Simulation summary

NaLaTi2O6 (sodium lanthanum titanate) in No. 123; HSEsol; computed VBM–CBM gap 3.39 eV
V3Re5 in No. 123; PBEsol (remark: doubtful: two programs disagree under PBEsol); reflectivity at 589 nm 50.34 %; extinction coefficient κ (λ = 589 nm) 2.584; extinction coefficient κ (λ = 193 nm) 2.708
Ti2Cu3 in Cmcm, +3% shear strain between [001] and [100]; MACE-MPA-0 (machine-learned potential); strain-induced change in total energy 2.373 meV/atom; shear stress 1.803 GPa
As4Te3 in R-3m, +0.8% biaxial strain in the (0001) plane; r2SCAN; DOS within ~0.2 eV of E_F 0.071 states/eV per atom; strain-induced change in total energy 0.898 meV/atom; mean in-plane stress σ_∥ (positive = tensile) 0.674 GPa
TaCu5 in No. 189; rev-vdW-DF2; average volume per atom 12.7 A^3/atom
Mg4CoSTe4 in No. 82; PET-OMat-S (machine-learned potential); stiffness matrix element C44 20.37 GPa; polycrystalline Poisson's ratio ν (Hill average) 0.336; polycrystalline P-wave velocity 3.957 km/s; transverse sound velocity v_t of the polycrystalline aggregate 1.967 km/s; θ_D from elastic constants 210.8 K
BaAgIn6 in No. 123; WC; DOS within ~0.2 eV of E_F 0.279 states/eV per atom
Sc2V2AsP3O16 in No. 8, ferromagnetic configuration; r2SCAN0; magnetic moment 0.17 μB/atom
LaSH in No. 187, 3 GPa; r2SCAN; electron effective mass 0.40 m₀
Cu5Zn4Ga in P4/mmm; BEEF-vdW; DOS within ~0.2 eV of E_F 0.232 states/eV per atom
Co2Ni2AgAl5 in P2/m; r2SCAN; shortest Al–X distance (X in the first shell) 2.429 Å; first-shell Al bond distance (max.) 3.108 Å
yavapaiite-type SrGeP2O8 in No. 12, +2.4% equibiaxial strain in (001); r2SCAN; absorption edge at α = 10 μm⁻¹ 5.985 eV; reflectivity at 589 nm 6.579 %; 589 nm refractive index 1.690; extinction coefficient κ (λ = 589 nm) 0.000; 193 nm refractive index 1.937; extinction coefficient κ (λ = 193 nm) 0.183
NiPS3 (nickel thiophosphate) in No. 12, uniaxial [100] strain of +3%; r2SCAN+rVV10; cell length a 5.973 Å; unit cell dimension b 9.977 Å; lattice parameter c 6.623 Å; mass density 3.284 g/cc; avg. NN distance r_NN 2.116 Å; shortest Ni–X distance (X in the first shell) 2.439 Å; vs experimental value: NiPS3 (C2/m): a = 5.812 Å (on the paper's own axes)
VSeS in Pm, spins ferromagnetic; rev-vdW-DF2; DOS within ~0.4 eV of E_F 0.617 states/eV per atom; spin polarization P close to the Fermi level -8.45 %; maximum atom-resolved spin moment 0.631 μB
HfIr5In4 in No. 123; PBEsol; average volume per atom 16.7 A^3/atom
Tl2LiAlH6 in No. 225; DSH; computed VBM–CBM gap 2.06 eV
Rb3RhO4 in No. 139, uniaxial [100] strain of -1%; r2SCAN; maximum atom-resolved spin moment 0.931 μB; strain-induced change in total energy 0.468 meV/atom; uniaxial tensile stress (negative in compression) -0.691 GPa
Ti2Al2C3 in No. 12, [001], [010] shear strain component = +6.75%; PBEsol+DMFT; largest paramagnetic-state d-shell local moment at long times 0.083 μB; largest instantaneous d-shell magnetic moment 1.497 μB; mass enhancement m*/m 1.065
ordered ZnGa0.5In0.5 in No. 51; PBEsol; mass density 7.275 g/cc; avg. NN distance r_NN 2.753 Å; cell length a 4.138 Å; unit cell dimension b 4.101 Å; lattice parameter c 8.480 Å; avg. NN distance at the In site (12 neighbors) 3.075 Å
ZrO2 (zirconium oxide) in No. 137, [100], [001] shear strain component = +0.75%; vdW-DF; strain-induced change in total energy 0.015 meV/atom; shear stress 0.067 GPa
half-Heusler YNiSb, +1.6% (001) biaxial strain, out-of-plane dimension fixed; r2SCAN; computed minimum direct band gap 1.200 eV
Hf2N2O in C2/m, -1% biaxial strain in the (001) plane; PBEsol; average volume per atom 11.4 A^3/atom
CdAg4As2 in R-3m; r2SCAN; ΔE_f 0.08 eV per atom
Ni5Al6 in Immm, -1% biaxial strain in the (001) plane; PBEsol; DOS within ~0.4 eV of E_F 0.401 states/eV per atom; strain-induced change in total energy 2.664 meV/atom; mean in-plane stress σ_∥ (positive = tensile) -3.409 GPa
KAgO2 in No. 47; RPA@r2SCAN; ΔE_f -0.74 eV per atom
ordered NiGe0.5Si0.5 in No. 129, -3% equibiaxial strain in (001); r2SCAN (remark: doubtful); DOS within ~0.2 eV of E_F 0.279 states/eV per atom; strain-induced change in total energy 20.14 meV/atom
Lu3TiSn2N2 in No. 156; rev-vdW-DF2; DOS within ~0.2 eV of E_F 0.428 states/eV per atom
CuBiO2 in No. 11, -2.25% equibiaxial strain in (001); WC; computed minimum direct band gap 1.134 eV
Tl6AlGaPtO8 in No. 216; PBEsol; average volume per atom 15.9 A^3/atom
C3H7NO2 in P-1, at 1 GPa; r2SCAN+D3(BJ) (remark: doubtful: two programs disagree under rVV10); electron effective mass 2.58 m₀
Sn4SbAs2 in No. 42; HSE06; computed VBM–CBM gap 0.00 eV
C12H16Cl4N2O6Pt in No. 2, 4 GPa; PET-MAD-S 1.6+D3(BJ) (machine-learned potential); average volume per atom 9.3 A^3/atom; vs experimental value: C12H16Cl4N2O6Pt (P-1) at ambient pressure: volume 11.36 Å³/atom (173 K, diffraction)